Calculated properties

Formula; Space group; Method; Remark; Calculated bandgap [eV]; experiment
PuHg2CsBr8; No. 2; HSE06; -; 2.82; -
CoCu2CsBr8; No. 2; HSE06; -; 0.00; -
TiRbF5; No. 74; HSE06; -; 6.25; -
Pb3Fr2O6; No. 12; HSE06; -; 1.83; -
Tm3HoRb4Se8; No. 166; r²SCAN+rVV10; 4f levels left out; 2.27; -
Pt3PdCo4; No. 12; r2SCAN; -; 0.00; -
RbP; No. 62; r²SCAN+rVV10; -; 0.00; -
ZrCuTlF7; No. 63; r2SCAN; -; 1.37; -
InScBa2Te5; No. 36; r²SCAN+rVV10; -; 1.16; -
RbPb; I41/acd; HSE06; -; 0.82; -
Sc4PCl6; No. 55; HSE06; -; 0.00; -
PaY2K3Te6; No. 12; HSE06; -; 0.00; -
TcPm6O12; No. 148; HSE06; 4f levels left out; 1.63; -
BaSrMnSe3; Cmcm; HSE06; -; 2.66; -
ZnAu2SnTe4; I-42m; HSE06; -; 0.00; -
In3Cu7La2; No. 10; r2SCAN; -; 0.00; -
NiSrSi; No. 12; HSE06; -; 0.00; -
Mn2La3Sb3O14; No. 166; HSE06; -; 2.45; -
YSbSe; I4/mmm; HSE06; -; 0.00; -
Sn2Au2Pd3; No. 12; HSE06; -; 0.00; -
FeV3S6; R-3; HSE06; -; 0.11; -
Pt5Fe2Ge; No. 55; HSE06; -; 0.00; -
Nb3Rb5OF18; No. 108; HSE06; -; 6.16; -
PaTh3Ce2P6; No. 12; HSE06; -; 0.00; -
TiSbTe; Immm; HSE06; -; 0.00; -
PuYO4; No. 123; HSE06; -; 1.53; -
YNaRbF5; No. 15; r2SCAN; -; 7.10; -
BiLi5S4; No. 71; HSE06; -; 2.44; -
C2H6N4S2; C2/c; r²SCAN+rVV10; -; 3.86; -
PuNp2Rb3Te6; No. 162; HSE06; -; 1.96; -
AuAs2; No. 15; HSE06; -; 0.00; -
Sb4O5Cl2; No. 14; HSE06; -; 3.52; band gap 3.37 eV (monoclinic, powder, UV-vis diffuse reflectance)